Simulation summary

| crystal | symmetry | system | method | computed band gap [eV] | experiment |
|---|---|---|---|---|---|
| cubic Li3Sb | - | +0.8% (001) biaxial strain | HSE06@PBE | 1.1 | unstrained Li3Sb (β, Fm-3m): band gap 1.25 eV |
| InGaN2 | P3m1, no. 156 | +1.2% (0001) biaxial strain | HSE06@PBE | 1.3 | In0.5Ga0.5N (alloy, wurtzite, P63mc): band gap 1.75 eV (film, 295 K, optical absorption) |